DFT results

crystal, space group, system, theory, remark, result, expt.
wurtzite aluminium nitride, -, "silver-on-aluminum substitution (Ag_Al), substitution level 1/36", HSE12s, -, total magnetization of the cell 2 Bohr magnetons; largest on-site spin moment 0.388 Bohr magnetons, -
ordered YIr2Ge1.5Si0.5, "P-4m2, no. 115", "neutral silicon vacancy (V_Si), relative to the pure elements, supercell of 40 atoms", SevenNet-0 (machine-learned potential), -, defect formation enthalpy ΔH_f 2.06 eV, -
YSc2Pd4Zn intermetallic, "R-3m, no. 166", "indium-on-zinc substitution (In_Zn), substitution level 1/4", r2SCAN meta-GGA, -, "lattice constant a 4.634 angstrom; cell parameter along the c axis 23.36 angstrom; ⟨d_NN⟩ (dopant site, 14-fold coordination) 3.005 angstrom; lattice volume change on a per-atom basis 0.580 %", -
Mg2ZrPt9 intermetallic, "P4/mmm, no. 123", "nickel-on-platinum substitution (Ni_Pt) (site 1 of 4), substitution level 1/18", r2SCAN meta-GGA, -, substitutional energy 0.71 eV, -
RuRh2Pd, R-3m, "(11-20) surface, 8.0 Å film", HSE06 hybrid DFT, -, calculated energy band gap 0.00 eV, -
ScPd5Te (scandium palladium telluride), "P4/mmm, no. 123", "selenium-on-tellurium substitution (Se_Te), substitution level 1/4", HSE06 hybrid DFT, -, substitutional energy 0.38 eV, -
ordered Cd0.75Hg0.25O, "Pmn2_1, no. 31", "(010) facet, thickness t = 12.7 Å", HISS, -, EA 5.39 eV, -
Y3Sc2SiTe5, "C2/m, no. 12", -, rev-vdW-DF2, doubtful: it includes the strain energy of another functional's geometry, ΔH_f -1.36 eV/atom, -
zinc-blende CdTe, F-43m, "Si substituting for Te, 6.25% Si", r2SCAN meta-GGA, doubtful, total magnetization of the cell 0.250 Bohr magnetons; largest on-site spin moment 0.034 Bohr magnetons, -
C15 NbCr2, Fd-3m, "Mg substituting for Nb, 1 in 8", r2SCAN meta-GGA, -, electronic DOS in a window of about ±0.4 eV centered on the Fermi energy 0.777 states/eV per atom, -
HfRuPdGa intermetallic, "I-4m2, no. 119", "(100) facet, thickness t = 10.5 Å", DFT (PBEsol), -, calculated energy band gap 0.00 eV, -
TiRu3Al2, Cmmm, -, DFT (PBEsol), -, compression modulus 225 GPa, -
Ti5Mo intermetallic, "P-1, no. 2", "(001) facet, thickness t = 13.2 Å", r2SCAN meta-GGA, -, E_vac − E_F 4.29 eV, -
Rb2NiH4 (rubidium nickel hydride), -, "film with its surfaces parallel to the (100) planes, roughly 9 angstroms thick, using the ordered phase's crystallographic axes", DFT (PBEsol), -, lattice constant a 5.862 angstrom; lattice parameter b 7.837 angstrom; vertical height h between the lowest and highest atoms 7.800 angstrom, -
silver thioaluminate (AgAlS2), "Pna2_1, no. 33", "(100) facet, thickness t = 6.6 Å", DFT (PBEsol), -, EA 3.52 eV, -
Zr2Ga intermetallic, "P6_3/mmc, no. 194", "neutral zirconium self-interstitial (Zr_i), 36-atom supercell", r2SCAN meta-GGA, -, maximum atomic displacement in the host lattice 1.251 angstrom, -
Mg2ZnNiO4, Pm, -, DFT (PBEsol), -, volume 11.6 Å^3/atom, -
Zr3IrRhAuZn3, "P3, no. 143", "aluminum-on-zinc substitution (Al_Zn), substitution level 1/9", r2SCAN meta-GGA, -, substitutional energy -0.61 eV, -
RuBiSb, P21/c, "(010) surface, 10.2 Å film", HLE16, -, E_vac − E_F 5.21 eV, -
PbSe2, Pa-3, "Te substituting for Se, 1 in 16", AM05, doubtful: it includes the strain energy of another functional's geometry, substitutional energy 0.24 eV, -
BaRhAg2In4 intermetallic, "R-3m, no. 166", "(11-20) facet, thickness t = 4.6 Å", DFT (PBEsol), -, E_vac − E_F 3.68 eV, -
Zr4NiGa, P4/mcc, "(101) surface, 6.1 Å film", DFT (PBEsol), -, E_surf 1.87 J/m², -
Sr2FeAuO6, R-3, -, optPBE-vdW, not the ground state, largest on-site spin moment 3.276 Bohr magnetons, -
Pt2In3, P-3m1, -, BLYP, -, electronic DOS in a window of about ±0.4 eV centered on the Fermi energy 0.275 states/eV per atom, -
Ba2CuBiO6 (barium copper bismuth oxide), "I4/mmm, no. 139", "neutral bismuth vacancy (V_Bi), 40-atom supercell", DFT (PBEsol), "doubtful: the moment doesn't fit the electron count, so bands are partly filled on this k-mesh", calculated occupied-unoccupied gap 0.000 eV, -
Ca5Cu2In intermetallic, "Fmmm, no. 69", "zinc-on-indium substitution (Zn_In), substitution level 1/4", GAM, -, electronic DOS in a window of about ±0.4 eV centered on the Fermi energy 0.720 states/eV per atom, -
Hf5Si3, P63/mcm, "W substituting for Si, 1 in 12", SCAN+rVV10, doubtful: it includes the strain energy of another functional's geometry, substitutional energy 3.17 eV, -
Y-124 (Ba2YCu4O8), "Cmmm, no. 65", -, r2SCAN meta-GGA, -, lattice constant a 3.855 angstrom; lattice parameter b 27.09 angstrom; cell parameter along the c axis 3.850 angstrom, "a = 3.871, b = 27.231, c = 3.84 Å (295 K, diffraction, on the paper's own axes)"
BaTlO6I, "P312, no. 149", "fluorine-on-oxygen substitution (F_O), substitution level 1/18", DFT (PBEsol), -, total magnetization of the cell 1 Bohr magnetons; largest on-site spin moment 0.202 Bohr magnetons, -
MgCd2SSe2, "Cmc2_1, no. 36", "(010) facet, thickness t = 10.9 Å", r2SCAN meta-GGA, -, E_surf 0.43 J/m², -
ordered In0.6Ga0.4Te, "C2/m, no. 12", -, r2SCAN meta-GGA, -, volume 28.4 Å^3/atom, -
Cu2Sn3 intermetallic, "P6_3/mmc, no. 194", -, r2SCAN meta-GGA, -, ΔH_f 0.07 eV/atom, -